Calculated properties

TaNbN$_2$ in P$\bar{6}$m2 by DFT-PBE → density of electronic states g(E) within roughly 0.2 eV on either side of the Fermi level 0.068 states/eV per atom
cubic ReO3 in Pm-3m by RPBE (remark: doubtful) → density of electronic states g(E) within roughly 0.2 eV on either side of the Fermi level 0.237 states/eV per atom
MoB$_2$ (molybdenum diboride) in P6/mmm, lattice fixed to that of VB$_2$ by DFT-r2SCAN → density of electronic states g(E) within roughly 0.2 eV on either side of the Fermi level 0.384 states/eV per atom, mean Fermi velocity ⟨v$_F$⟩ 7.808 10⁵ m/s, C$_{11}$ 825.4 GPa, C$_{12}$ 292.5 GPa, C$_{13}$ 387.1 GPa, C$_{33}$ 716.7 GPa
LaAs (lanthanum monoarsenide) in Fm$\bar{3}$m, lattice fixed to that of LaP by SCAN (remark: doubtful) → density of electronic states g(E) within roughly 0.2 eV on either side of the Fermi level 0.055 states/eV per atom
AlB2-type VB2 in P6/mmm, +1.5% uniaxial strain along [11-20], other dimensions held by DFT-r2SCAN → density of electronic states g(E) within roughly 0.2 eV on either side of the Fermi level 0.386 states/eV per atom, mean Fermi velocity ⟨v$_F$⟩ 5.040 10⁵ m/s, intraband plasma frequency ω$_p$ (isotropic average) 6.106 eV, direction-averaged ρλ 7.262 10⁻¹⁶ Ω m², strain energy 3.765 meV/atom, uniaxial normal stress (compression negative) 10.22 GPa
ZrGa$_3$ in I4/mmm by optB88-vdW → density of electronic states g(E) within roughly 0.2 eV on either side of the Fermi level 0.292 states/eV per atom, mean Fermi velocity ⟨v$_F$⟩ 7.257 10⁵ m/s
LaIrSi$_3$ in I4mm, (001) in-plane biaxial strain of +1% by DFT-r2SCAN → density of electronic states g(E) within roughly 0.2 eV on either side of the Fermi level 0.313 states/eV per atom, strain energy 2.615 meV/atom, ⟨σ$_∥$⟩ (tension positive) 2.264 GPa
Ti in P6/mmm by optB88-vdW → density of electronic states g(E) within roughly 0.2 eV on either side of the Fermi level 1.029 states/eV per atom, mean Fermi velocity ⟨v$_F$⟩ 2.230 10⁵ m/s, intraband plasma frequency ω$_p$ (isotropic average) 3.206 eV, intraband plasma energy for polarisation parallel to the basal plane 3.187 eV, Drude plasma frequency for light polarized along c 3.245 eV, direction-averaged ρλ 13.65 10⁻¹⁶ Ω m² [measured: Ti (P63/mmc): plasma energy 2.52 eV (Drude fit by eye to infrared optical constants)]
ScMg in Pm$\bar{3}$m, lattice fixed to that of ScAg by DFT-r2SCAN → density of electronic states g(E) within roughly 0.2 eV on either side of the Fermi level 1.007 states/eV per atom, mean Fermi velocity ⟨v$_F$⟩ 3.579 10⁵ m/s, shear modulus (VRH average) 44.71 GPa, isotropic Young's modulus in the Voigt–Reuss–Hill (VRH) scheme 114.7 GPa, C$_{11}$ 113.2 GPa, C$_{12}$ 75.47 GPa
B11 TiAg, (001) in-plane biaxial strain of -1.5% by PBE+rVV10L → density of electronic states g(E) within roughly 0.2 eV on either side of the Fermi level 0.532 states/eV per atom, ⟨σ$_∥$⟩ (tension positive) -2.249 GPa
rhombohedral Sb in R-3m, at 0.5 GPa by WC (remark: doubtful) → density of electronic states g(E) within roughly 0.2 eV on either side of the Fermi level 0.092 states/eV per atom
SiC (carborundum) in P$\bar{6}$m2 by DFT-r2SCAN → density of electronic states g(E) within roughly 0.2 eV on either side of the Fermi level 0.262 states/eV per atom, mean Fermi velocity ⟨v$_F$⟩ 11.40 10⁵ m/s, total energy per atom referenced to the zinc-blende (B3) structure 1480 meV/atom
RhCuAl$_2$ in Fm$\bar{3}$m by DFT-PBE → density of electronic states g(E) within roughly 0.2 eV on either side of the Fermi level 0.352 states/eV per atom, mean Fermi velocity ⟨v$_F$⟩ 8.455 10⁵ m/s
fcc aluminium by DFT (LDA) → density of electronic states g(E) within roughly 0.2 eV on either side of the Fermi level 0.386 states/eV per atom, mean Fermi velocity ⟨v$_F$⟩ 15.01 10⁵ m/s
TiMoN$_2$ in P$\bar{6}$m2 by DFT-r2SCAN → density of electronic states g(E) within roughly 0.2 eV on either side of the Fermi level 0.553 states/eV per atom, mean Fermi velocity ⟨v$_F$⟩ 2.476 10⁵ m/s, intraband plasma frequency ω$_p$ (isotropic average) 3.470 eV, intraband plasma energy for polarisation parallel to the basal plane 3.722 eV, Drude plasma frequency for light polarized along c 2.902 eV, direction-averaged ρλ 11.30 10⁻¹⁶ Ω m²
D022 niobium trialuminide in I4/mmm by DFT-r2SCAN → density of electronic states g(E) within roughly 0.2 eV on either side of the Fermi level 0.150 states/eV per atom, mean Fermi velocity ⟨v$_F$⟩ 2.958 10⁵ m/s
Ca$_3$GeP in Pm$\bar{3}$m by PW91 → density of electronic states g(E) within roughly 0.2 eV on either side of the Fermi level 0.915 states/eV per atom, shear modulus (VRH average) 22.15 GPa, isotropic Young's modulus in the Voigt–Reuss–Hill (VRH) scheme 54.95 GPa, C$_{11}$ 82.96 GPa, C$_{12}$ 11.47 GPa, C$_{44}$ 15.91 GPa
Rb (elemental rubidium) in Im$\bar{3}$m by DFT-PBEsol → density of electronic states g(E) within roughly 0.2 eV on either side of the Fermi level 0.887 states/eV per atom, mean Fermi velocity ⟨v$_F$⟩ 7.350 10⁵ m/s, intraband plasma frequency ω$_p$ (isotropic average) 3.814 eV, direction-averaged ρλ 24.71 10⁻¹⁶ Ω m² [measured: plasma energy 3.65 eV (from optical plasma edge, core polarisation neglected)]
Ti$_2$NbMoN$_4$ in Cmmm by DFT-r2SCAN → density of electronic states g(E) within roughly 0.2 eV on either side of the Fermi level 0.468 states/eV per atom
B2 IrAl in Pm$\bar{3}$m, P = 6 GPa by DFT-r2SCAN (remark: doubtful) → density of electronic states g(E) within roughly 0.2 eV on either side of the Fermi level 0.193 states/eV per atom
Os (osmium) in P6$_3$/mmc, (0001) in-plane biaxial strain of +1.6% by DFT-PBE → density of electronic states g(E) within roughly 0.2 eV on either side of the Fermi level 0.633 states/eV per atom, mean Fermi velocity ⟨v$_F$⟩ 7.517 10⁵ m/s, intraband plasma frequency ω$_p$ (isotropic average) 8.087 eV, intraband plasma energy for polarisation parallel to the basal plane 7.513 eV, Drude plasma frequency for light polarized along c 9.128 eV, direction-averaged ρλ 5.775 10⁻¹⁶ Ω m²
Ni$_3$Sn$_2$S$_2$ in R$\bar{3}$m, lattice fixed to that of Rh$_3$Sn$_2$S$_2$ by DFT-PBEsol → density of electronic states g(E) within roughly 0.2 eV on either side of the Fermi level 0.514 states/eV per atom
RuIr in R$\bar{3}$m, lattice fixed to that of RuNi by DFT-PBEsol → density of electronic states g(E) within roughly 0.2 eV on either side of the Fermi level 0.729 states/eV per atom, mean Fermi velocity ⟨v$_F$⟩ 8.382 10⁵ m/s
α-elemental tin, (001) in-plane biaxial strain of +4.5% by rSCAN → density of electronic states g(E) within roughly 0.2 eV on either side of the Fermi level 0.068 states/eV per atom
fluorite-type PtGa2 in Fm-3m, +1.12% shear strain between [110] and [001] by PBE+SOC → density of electronic states g(E) within roughly 0.2 eV on either side of the Fermi level 0.382 states/eV per atom, mean Fermi velocity ⟨v$_F$⟩ 10.08 10⁵ m/s
cubic Laves phase yttrium dialuminide by LAK → density of electronic states g(E) within roughly 0.2 eV on either side of the Fermi level 0.535 states/eV per atom
Au (gold) in Fm$\bar{3}$m, (001) in-plane biaxial strain of +1% by PW91 → density of electronic states g(E) within roughly 0.2 eV on either side of the Fermi level 0.292 states/eV per atom, mean Fermi velocity ⟨v$_F$⟩ 13.33 10⁵ m/s, intraband plasma frequency ω$_p$ (isotropic average) 8.695 eV, intraband plasma energy for polarisation parallel to the basal plane 8.700 eV, Drude plasma frequency for light polarized along c 8.687 eV, direction-averaged ρλ 8.752 10⁻¹⁶ Ω m² [measured: unstrained Au (Fm-3m): plasma energy 8.83 eV (optical constants), plasma energy 8.7 eV]
A15 V3Si in Pm-3n by LAK → density of electronic states g(E) within roughly 0.2 eV on either side of the Fermi level 1.339 states/eV per atom
TaNbC$_2$ in P4/mmm by DFT-PBEsol → density of electronic states g(E) within roughly 0.2 eV on either side of the Fermi level 0.329 states/eV per atom, mean Fermi velocity ⟨v$_F$⟩ 8.654 10⁵ m/s
face-centered cubic platinum, +2.4% biaxial (001) strain at constant perpendicular cell length by DFT-r2SCAN → density of electronic states g(E) within roughly 0.2 eV on either side of the Fermi level 1.850 states/eV per atom, mean Fermi velocity ⟨v$_F$⟩ 4.094 10⁵ m/s, intraband plasma frequency ω$_p$ (isotropic average) 8.442 eV, intraband plasma energy for polarisation parallel to the basal plane 8.432 eV, Drude plasma frequency for light polarized along c 8.463 eV, direction-averaged ρλ 3.788 10⁻¹⁶ Ω m² [measured: unstrained Pt (Fm-3m): plasma energy 6.6 eV (300 K, infrared Drude fit); unstrained Pt (fcc, Fm-3m): plasma energy 5.15 eV (optical)]
TiAl3-type TaGa$_3$ by DFT-PBEsol → density of electronic states g(E) within roughly 0.2 eV on either side of the Fermi level 0.194 states/eV per atom, intraband plasma energy for polarisation parallel to the basal plane 2.635 eV, Drude plasma frequency for light polarized along c 2.641 eV, direction-averaged ρλ 37.60 10⁻¹⁶ Ω m², ρλ perpendicular to the c-axis 41.51 10⁻¹⁶ Ω m², ρ$_{0λ}$ along c 31.63 10⁻¹⁶ Ω m²
LaAg in Pm-3m by DFT-PBE → density of electronic states g(E) within roughly 0.2 eV on either side of the Fermi level 1.094 states/eV per atom, mean Fermi velocity ⟨v$_F$⟩ 4.430 10⁵ m/s